Computed values

Q: What does TM give for SrNiO3 in Pm-3m?
A: The density of states within about 0.4 eV of the Fermi energy is 0.958 states/eV per atom and the largest atomic spin magnetic moment is 0.537 μB.

Task: estimate the HSE06 result for LiAg4Cl5 in I4/m.
Answer: ΔE_f -0.85 eV/atom

Task: estimate the r2SCAN result for MgZnSe2 in R-3m (biaxially strained by -1.2% in the (10-10) plane).
Answer: unit cell dimension c 18.45 Å, D_calc 5.313 g cm⁻³, average nearest-neighbor distance ⟨d_NN⟩ 2.651 Å, d_min(Zn–first shell) 2.630 Å, first-shell Zn bond distance (max.) 2.716 Å and strain perpendicular to the (10-10) plane 0.974 %

Q: What does HSE12s+SOC give for Zr3Pd in Pm-3n?
A: The density of states within about 0.2 eV of the Fermi energy is 0.941 states/eV per atom.

Task: estimate the HSE06 result for Co3TlAl2 in P4/mmm.
Answer: wavenumber of the lowest-lying optical phonon at the Brillouin zone centre (negative if imaginary) 76.21 cm^-1

Task: estimate the MACE-MPA-0 (machine-learned potential) result for RhCu4 in I4/m.
Answer: elastic stiffness c44 81.93 GPa, ν_H 0.347, v_L (polycrystal) 4.833 km/s, v_t (polycrystal) 2.337 km/s and θ_D^el 336.8 K

Task: estimate the PBEsol result for SiSe2 in I-42d.
Answer: ΔE_f -0.41 eV/atom
Measurements on SiSe2 (Ibam) find a formation enthalpy of -180 kJ/mol (298 K, thermochemical tables).

Q: What does PBEsol give for Na2LiMoF6 in Fm-3m?
A: The ΔE_f is -2.52 eV/atom.

Task: estimate the HSE06 result for Co4Al2InGe in Pmmm.
Answer: net magnetization 0.43 Bohr magnetons per atom

Q: What does PET-OMat-S (machine-learned potential) give for Sn3As2P in C2/m (remark: doubtful: it includes the strain energy of another functional's geometry)?
A: The ΔE_f is -0.01 eV/atom.

Q: What does HSE06 give for Al5P2AsSb2 in R3m?
A: The calculated band gap is 0.96 eV.

Task: estimate the PBEsol result for CsSiS3 in P-1 (-1.5% [100] uniaxial strain) (remark: without LO-TO splitting).
Answer: top zone-centre optical mode 551 cm^-1

Q: What does PET-OMAD-S (machine-learned potential) give for SnPtTe4 in P2/m?
A: The G_H is 18.84 GPa, the Young's modulus (Voigt–Reuss–Hill average) is 50.96 GPa, the ν_H is 0.353, the v_L (polycrystal) is 3.148 km/s, the v_t (polycrystal) is 1.502 km/s and the θ_D^el is 167.0 K.

Task: estimate the MACE-MPA-0 (machine-learned potential) result for InGaS2 in P21/m (biaxially strained by +1.6% in the (010) plane).
Answer: wavenumber of the lowest-lying optical phonon at the Brillouin zone centre (negative if imaginary) 24.83 cm^-1

Task: estimate the optB88-vdW result for MoRuSi in I4mm.
Answer: ΔE_f -0.28 eV/atom

Q: What does PBEsol give for MnPdNi4 in F-43m?
A: The density of states within about 0.2 eV of the Fermi energy is 1.248 states/eV per atom, the G_H is 92.50 GPa, the Young's modulus (Voigt–Reuss–Hill average) is 239.0 GPa, the elastic stiffness c11 is 299.1 GPa, the elastic stiffness c12 is 137.6 GPa and the elastic stiffness c44 is 101.3 GPa.

Task: estimate the LDA result for CrFeB8 in P2/m.
Answer: density of states within about 0.4 eV of the Fermi energy 0.267 states/eV per atom

Task: estimate the LDA result for RbSe3Br in R3m.
Answer: calculated minimum vertical band gap 0.747 eV

Task: estimate the r2SCAN+D3(BJ)-ATM result for Si2CN4 in Aea2.
Answer: average volume per atom 13.1 Å³/atom

Q: What does PET-MAD-S 1.6 (machine-learned potential) give for Hg2STe in I-42d?
A: The average volume per atom is 30.5 Å³/atom.

Q: What does HSE06 give for PdTe in Cmcm?
A: The average volume per atom is 23.1 Å³/atom.
As measured, PdTe (P63/mmc) has a volume of 21.17 Å³/atom (diffraction).

Task: estimate the r2SCAN result for PbBeZn2S4 in P3m1.
Answer: CBM effective mass 1.03 m₀

Q: What does HSE06 give for Sr2NiAl2Ga in P-6m2?
A: The density of states within about 0.2 eV of the Fermi energy is 0.714 states/eV per atom.

Task: estimate the LDA result for L12 Fe3Ga in Pm-3m (+1.5% [001]/[110] shear strain).
Answer: density of states within about 0.2 eV of the Fermi energy 0.473 states/eV per atom, mean Fermi speed 2.917 10⁵ m/s, spin polarisation near the Fermi level -28.26 %, largest atomic spin magnetic moment 2.356 μB, E_strained − E_unstrained 1.142 meV atom⁻¹ and shear stress τ 2.136 GPa
In experiments on unstrained Fe3Ga (Fm-3m), the ordered moment is 2.18 μB (for Fe, 298 K, site D).

Task: estimate the PBEsol result for ScCd2 in P6/mmm.
Answer: ΔE_f -0.28 eV/atom

Q: What does HSE06 give for BeGaAlTe4 in I-4?
A: The length of lattice vector a is 5.853 Å, the unit cell dimension c is 11.78 Å, the D_calc is 5.070 g cm⁻³, the average nearest-neighbor distance ⟨d_NN⟩ is 2.516 Å, the d_min(Te–first shell) is 2.468 Å and the first-shell Te bond distance (max.) is 2.637 Å.

Q: What does HSE06 give for omega-Fe in P6/mmm?
A: The net magnetization is 3.04 Bohr magnetons per atom.
In experiments on Fe (bcc α), the saturation moment per atom is 2.2 μB.

Task: estimate the EV93 result for InGa5Sb6 in P3m1 (remark: doubtful: the gap is so narrow that the bands may be crossed or inverted).
Answer: calculated minimum vertical band gap 0.075 eV

Task: estimate the PBEsol+SOC result for TiCu2Al in P63/mmc.
Answer: density of states within about 0.2 eV of the Fermi energy 0.441 states/eV per atom

Q: What does r2SCAN give for SrBaSeTe in R3m?
A: The ΔE_f is -2.21 eV/atom.

Task: estimate the r2SCAN result for BaSrPdGa in R3m (at p = 6 GPa).
Answer: wavenumber of the lowest-lying optical phonon at the Brillouin zone centre (negative if imaginary) 95.30 cm^-1

Q: What does PBEsol give for Hf2PdIn in P4/mmm?
A: The intrinsic resistivity at 300 K is 28.2 μΩ cm.